Calculated properties

When potassium hexafluoroarsenate(V) (KAsF₆) [R-3, rhombohedral] is calculated with r2SCAN+rVV10, the volume per atom is 13.2 A^3/atom. Experimentally, KAsF6 (R-3) has a volume of 14.17 Å³/atom (291 K, diffraction).
When Y3Zn [Pm-3m] is calculated with r2SCAN, the volume per atom is 27.1 A^3/atom.
We ran r2SCAN+rVV10 on YHTe [P-6m2, hexagonal] and found that its volume per atom is 19.4 A^3/atom.
When Zr2CBr2 [R-3m] is calculated with r2SCAN+rVV10, the volume per atom is 20.1 A^3/atom.
When CuLuSe₂ [P2₁/c, monoclinic] is calculated with r2SCAN+rVV10, the volume per atom is 20.0 A^3/atom.
We ran PBE on TlCsI₂ [P4/mmm, tetragonal] and found that its volume per atom is 44.7 A^3/atom.
We ran r2SCANh on barium orthothiosilicate (Ba₂SiS₄) [P2₁/m, monoclinic] and found that its volume per atom is 27.3 A^3/atom.
When Cd₄Pt₂ScNa [P4/mmm, tetragonal] is calculated with r2SCAN, the volume per atom is 18.5 A^3/atom.